Q: What does PBE give for Cs4InVP4 (I222)?
A: The computed Eg (direct) is 0.266 eV.

Q: What does PBE give for InCrV2O8 (C2/m)?
A: The computed electronic band gap is 1.28 eV.

Experiment gives Ni2CuAl (alloy, Pm-3m) a formation enthalpy of -155.6 kJ/mol (high-temperature direct reaction calorimetry).
Q: What does PBE give for Ni2CuAl (P3m1)?
A: The E_f is -0.34 eV per atom.

Task: estimate the PBE result for Li2SbNbO6 (R3).
Answer: effective mass of electrons 0.71 m_0

Task: estimate the PET-MAD-S 1.6 (machine-learned potential) result for HfNbMo2 (P2/m) (remark: without LO-TO splitting).
Answer: highest-frequency Γ mode without LO–TO splitting 217 1/cm

Experiment gives InP (F-43m) a volume of 25.41 Å³/atom (diffraction).
Task: estimate the LDA result for WZ indium phosphide.
Answer: volume 24.6 A^3/atom

Task: estimate the PET-MAD-S 1.6+D3(BJ) (machine-learned potential) result for SnSiSSe3 (P3m1).
Answer: volume 22.8 A^3/atom

Task: estimate the LDA result for Pb2HfSnO6 (P4mm).
Answer: orientationally averaged effective hole mass (harmonic average) 1.013 m_0

Q: What does MACE-MPA-0 (machine-learned potential) give for YNbO4 (yttrium niobate) (P21/c) (-1.2% equibiaxial strain in (001))?
A: The elastic strain energy is 3.372 meV atom⁻¹ and the average in-plane stress (tensile positive) is -3.334 GPa.

Q: What does SCAN give for MgPbO3 (R3c)?
A: The computed electronic band gap is 1.07 eV.

Task: estimate the LDA result for MgCdIn4S8 (F-43m).
Answer: volume 22.3 A^3/atom

Q: What does PBEsol give for La2OSe2 (Pnma) (fixed Gd2OSe2 cell)?
A: The mean nearest-neighbor separation is 2.546 Å and the average La-site bond length (first coordination sphere) is 2.356 Å.

When AlPO4 (P3121) is measured, the volume is 12.86 Å³/atom (diffraction).
Task: estimate the r2SCAN result for AlPO4 (I-4).
Answer: volume 15.4 A^3/atom

Q: What does r2SCAN give for ZrTa3Si4 (Pmmm)?
A: The volume is 16.2 A^3/atom.

Task: estimate the PBE+U result for CoOsO4 (C2/m).
Answer: a 9.443 Å, b-axis lattice constant 5.731 Å, unit-cell edge length c 4.809 Å and ∠(a, c) of the conventional cell 94.10 degrees

Q: What does r2SCAN give for BiPb2TaO6 (Pmm2)?
A: The E_f is -1.83 eV per atom.

Measurements on ZrO2 (Fm-3m) find a density of 5.9 g/cm³ (cubic, stabilised with CaO) and a = 5.11 Å (cubic).
Q: What does PBEsol give for fluorite zirconia?
A: The mass density is 6.302 g/cm³, the mean nearest-neighbor separation is 2.193 Å, the a is 5.064 Å and the mean bond length between the Zr site and its 8 nearest neighbours is 2.193 Å.

Q: What does PBE give for FeV2NbO8 (C2/m) (remark: not the ground state)?
A: The computed electronic band gap is 0.00 eV.

Q: What does PET-OMat-S (machine-learned potential) give for Al2NP (R3m)?
A: The E_f is -0.70 eV per atom.

Q: What does PBEsol give for MgZnO2 (R3m)?
A: The bulk modulus K is 131 GPa.

Task: estimate the LAK result for Zr4Fe6AlSb (P-3m1) (spin-restricted) (remark: doubtful: it includes the strain energy of another functional's geometry).
Answer: energy relative to the ferromagnetically initialized state 965.6 meV per Fe atom

Q: What does PBEsol give for a sheet of SnGePCl (+2.25% biaxial strain in its plane)?
A: The ionization potential is 5.59 eV.

Q: What does PET-OMAD-S (machine-learned potential) give for SiO2 (P6222) (-1% biaxial strain in the (0001) plane)?
A: The elastic strain energy is 1.172 meV atom⁻¹ and the average in-plane stress (tensile positive) is -1.347 GPa.

Task: estimate the GLLB-SC result for Ga3AlAs4 (P3m1).
Answer: effective mass of electrons 0.07 m_0

Experiment gives Sn (diamond cubic (alpha-Sn), Fd-3m) a highest zone-centre phonon of 198 cm⁻¹ (film, 300 K, Raman spectroscopy).
Task: estimate the GFN1-xTB (tight binding) result for α-tin (Fd-3m) (remark: without LO-TO splitting).
Answer: highest-frequency Γ mode without LO–TO splitting 215 1/cm

Task: estimate the PBE result for Na2LiAg2F5 (Imm2) (at a pressure of 6 GPa).
Answer: volume 12.2 A^3/atom

Task: estimate the r2SCAN result for Al3As2Sb (I-4m2) ([001] axis strained by +1.5%, remaining dimensions unchanged).
Answer: orientationally averaged effective hole mass (harmonic average) 0.235 m_0, elastic strain energy 1.807 meV atom⁻¹ and uniaxial stress (+ tensile, − compressive) 1.536 GPa

Task: estimate the PET-MAD-S 1.6 (machine-learned potential) result for CdZnSeTe (P3m1) (-4.5% axial strain in the [1-100] direction).
Answer: volume 28.2 A^3/atom

Q: What does PET-OMat-S (machine-learned potential) give for NbRh (P4/mmm)?
A: The E_f is -0.39 eV per atom.

Q: What does LDA give for Mn4HgPb (P-6m2) (-1.2% equibiaxial strain in (10-10))?
A: The computed electronic band gap is 0.00 eV.

Q: What does PET-OMAD-S (machine-learned potential) give for Mg2Zn3S4Se (R3m)?
A: The E_f is -1.02 eV per atom.

Q: What does SCAN give for Cr2OSCl2 (Pmm2) (fixed Cr2OSBr2 cell)?
A: The computed electronic band gap is 1.53 eV.